First-principles data

| formula | space group | case | method | remark | result | lab value |
|---|---|---|---|---|---|---|
| tetragonal Mn4HfAs2 | P4_2/mnm, no. 136 | (001) surface, 9.4 Å slab | DFT (PBEsol) | doubtful | density of states within about 0.2 eV of the Fermi level 0.809 states/eV per atom; spin polarisation near the Fermi level 15.74 %; largest spin moment on one atom 2.538 μB | - |
| orthorhombic Cu2CaO3 | Pmmn, no. 59 | Ta_Ca, 1-in-8 replacement | r2SCAN+SOC | doubtful: it includes the strain energy of another functional's geometry | substitution energy -0.7 eV | - |
| La8PtPd5 | I-4 | neutral La vacancy (next to 2 Pd and 1 Pt), 28-atom cell, from the pure elements | r2SCAN+SOC | doubtful: it includes the strain energy of another functional's geometry | formation energy 1.9 eV | - |
| monoclinic SnKH | P2_1/m, no. 11 | (010) surface, 6.9 Å slab | sX-LDA | - | ionization energy 3.1 eV | - |
| Ca2Pt3Cu | R-3m | - | r2SCAN meta-GGA | - | density of states within about 0.4 eV of the Fermi level 0.465 states/eV per atom; shear modulus (Hill average) 54.76 GPa; Young's modulus (Hill average) 143.9 GPa; elastic constant C11 226.6 GPa; elastic constant C12 99.63 GPa; elastic constant C13 75.55 GPa | - |
| trigonal Pt5S5Se3Te2 | P3m1, no. 156 | neutral Pt_Se (site 2 of 3), 45 atoms/cell | HSE06+D3(BJ) | - | density of states within about 0.4 eV of the Fermi level 0.210 states/eV per atom | - |
| Ni2Pt | - | (010) surface slab, roughly 11 angstroms thick | HISS | - | computed band gap 0.0 eV | - |
| YInV2O8 | I-4m2 | (100) surface, 3.5 Å film | r2SCAN meta-GGA | - | electron affinity 4.8 eV | - |
| rhombohedral Y3Se2 | R-3m, no. 166 | (11-20) surface, 7.8 Å slab | DFT (PBEsol) | - | density of states within about 0.2 eV of the Fermi level 0.943 states/eV per atom | - |
| Ti6CSb | R-3 | Pb substituting for Sb, 1 in 4 | r2SCAN+SOC | - | density of states within about 0.4 eV of the Fermi level 0.728 states/eV per atom | - |
| trigonal In6NP5 | P3m1, no. 156 | neutral N_In (site 1 of 6), 36 atoms/cell | HISS | - | computed gap between filled and empty levels 0.040 eV | - |
| HfVS2Se2 | Pm | sheet, 1 layer | HSE06+D3(BJ) | doubtful: the cells may be in different spin or electronic states, so their differences needn't come from the stated change | density of states within about 0.2 eV of the Fermi level 0.147 states/eV per atom; spin polarisation near the Fermi level 40.92 %; largest spin moment on one atom 1.456 μB | - |
| monoclinic HfY2O5 | C2/c, no. 15 | Nb_Hf, 1-in-4 replacement | DFT (PBEsol) | - | net spin moment of the cell 1 μB; largest spin moment on one atom 0.457 μB | - |
| NiSiO3 | C2/c | (001) surface, 4.9 Å film | PET-OMat-S (machine-learned potential) | doubtful: the cells may differ in a second way, such as a distortion that only some of them made, so their differences needn't come from the stated change | surface energy 1.1 J/m2 | - |
| ScV2B6 | P6/mmm | - | MVS | - | density of states within about 0.2 eV of the Fermi level 0.301 states/eV per atom | - |
| monoclinic Cu2RuY8 | C2/m, no. 12 | (110) surface, 9.6 Å slab | r2SCAN+D3(BJ)-ATM | - | work function 3.0 eV | - |
| SrScIn | P4/nmm | - | PET-OMAD-S (machine-learned potential) | - | elastic constant C44 15.74 GPa; Poisson's ratio (Hill average) 0.276; longitudinal speed of sound in a polycrystal 3.605 km/s; transverse speed of sound in a polycrystal 2.004 km/s; elastic Debye temperature 211.4 K | - |
| TaGe2 | P3212 | - | r2SCAN+SOC | - | density of states within about 0.4 eV of the Fermi level 0.299 states/eV per atom | - |
| hexagonal PtLaAs | P6_3/mmc, no. 194 | Al_As, 1-in-12 replacement | DFT (PBEsol) | - | substitution energy 1.2 eV | - |
| Ti4MnBi2 | I4/mcm | - | rMS-RPBEl | - | net magnetic moment 0.1 μB/atom | - |
| orthorhombic Cr3MoV4 | Pmmm, no. 47 | - | vdW-DF-cx | - | density of states within about 0.4 eV of the Fermi level 0.987 states/eV per atom | - |
| triclinic C3NH5Br | P-1, no. 2 | 2D sheet, 2 monolayers | r2SCAN+D3(BJ) | - | electron affinity 2.9 eV | - |
| cubic SiSn | I2_13, no. 199 | - | r2SCAN meta-GGA | - | computed band gap 0.0 eV | - |
| Nb4WGe3 | C2/c | - | HSE06 hybrid DFT | doubtful: the average over energy may be far from the value at the Fermi level itself, and can even change the other way | density of states within about 0.4 eV of the Fermi level 0.429 states/eV per atom | - |
| trigonal Ta3Zr2HfN6 | P3m1, no. 156 | Na_Ta (site 1 of 3), 1-in-12 replacement | PET-OMAD-S (machine-learned potential) | - | substitution energy 2.5 eV | - |
| beta-MoMgO4 | - | Pd_Mg (site 1 of 2), 1-in-4 replacement | r2SCAN+rVV10 | - | computed widest gap near the Fermi level 1.499 eV; computed gap between filled and empty levels 1.499 eV | undoped MoMgO4 (C2/m): band gap = 4.97 eV (single crystal, optical absorption edge) |
| Ca6PdBi2 | P-62m | - | DFT (PBEsol) | - | elastic constant C33 59.63 GPa; elastic constant C44 21.56 GPa; Poisson's ratio (Hill average) 0.271; longitudinal speed of sound in a polycrystal 3.680 km/s; transverse speed of sound in a polycrystal 2.064 km/s; elastic Debye temperature 219.7 K | - |
| rhombohedral ScAsO3 | R3m, no. 160 | neutral Vac_Sc, 35-site supercell, all Δμ = 0 relative to the elemental phases | DFT (PBEsol) | - | formation energy 9.8 eV | - |
| monoclinic In2Zn5Te6Se2 | Cm, no. 8 | - | HSE06 hybrid DFT | - | density 5.482 g/cm³; mean distance to the nearest neighbour 2.583 Å; lattice constant a 14.80 Å; lattice constant b 8.559 Å; lattice constant c 8.603 Å; β of the conventional cell 124.7 ° | - |
| triclinic BiPd2O4 | P-1, no. 2 | Pt_Pd (site 3 of 4), 1-in-8 replacement | HSE06 hybrid DFT | - | substitution energy 0.3 eV | - |
| AlInS3 | - | 2D sheet | DFT (PBEsol) | - | ionization energy 6.9 eV | - |
| trigonal Al8LaMg3 | P3, no. 143 | neutral Vac_Al (site 1 of 4), 36 atoms/cell | HISS | - | density of states within about 0.4 eV of the Fermi level 0.365 states/eV per atom | - |